Q: What does PET-MAD-S 1.6 (machine-learned potential) give for PbSi₅Ge₆ (space group P3m1)?
A: The volume is 22.9 A^3/atom.

Q: What does PBEsol give for SrAl2HfO6 (space group P4/mmm) (at 10 GPa)?
A: The unit-cell parameter a is 3.621 Å, the c-axis lattice parameter is 7.248 Å, the D_calc is 7.270 g cm⁻³, the average nearest-neighbor distance ⟨dNN⟩ is 1.947 Å, the shortest Hf–neighbor distance in the first coordination shell is 2.405 Å and the longest Hf–neighbour distance in the first coordination sphere is 2.560 Å.

Task: estimate the PBE+D3(BJ) result for NbWS₃Se (space group C2/m) (remark: doubtful).
Answer: mean density of states in a window of roughly ±0.4 eV centred on EF 0.463 states/eV per atom

Q: What does SevenNet-l3i5 (machine-learned potential) give for SnSi₂Ge₃ (space group I-4m2)?
A: The elastic stiffness coefficient c44 is 30.41 GPa.

Q: What does MACE-MPA-0 (machine-learned potential) give for Zn2ScAl3O8 (space group R-3m)?
A: The lowest optical phonon frequency at Γ (imaginary shown as negative) is 160.5 cm⁻¹.

Task: estimate the LDA result for Zr2TiSnS8 (space group C2/m).
Answer: E_f -1.31 eV atom⁻¹

Task: estimate the r²SCAN+D3(BJ) result for zinc-blende CdS (space group F-43m).
Answer: volume 25.1 A^3/atom
In experiments on it, the volume is 24.81 Å³/atom (diffraction).

Task: estimate the r2SCAN result for BAlAsSb (space group P3m1) (pressurized to 4 GPa).
Answer: mean density of states in a window of roughly ±0.4 eV centred on EF 0.057 states/eV per atom

Q: What does r2SCAN give for Ru₂PdNi₂Si₁₀ (space group R3m)?
A: The D_calc is 5.469 g cm⁻³, the average nearest-neighbor distance ⟨dNN⟩ is 2.368 Å, the unit-cell parameter a is 3.888 Å, the c-axis lattice parameter is 49.19 Å and the avg. NN distance at the Pd site (8 neighbors) is 2.478 Å.

Task: estimate the PBEsol result for Ru9Rh (space group P-6m2) (-2% biaxial strain in the (0001) plane).
Answer: mean density of states in a window of roughly ±0.2 eV centred on EF 0.791 states/eV per atom, E_strained − E_unstrained 26.11 meV/atom and ⟨σ∥⟩ (tension positive) -16.34 GPa

Task: estimate the PBEsol result for AgPb₃ (space group I4/mmm) (-1.5% isotropic strain within the (100) plane).
Answer: calculated bandgap 0.00 eV

Task: estimate the HSE06@PBE result for AgNO₃ (space group R-3c).
Answer: calculated min. direct gap 3.224 eV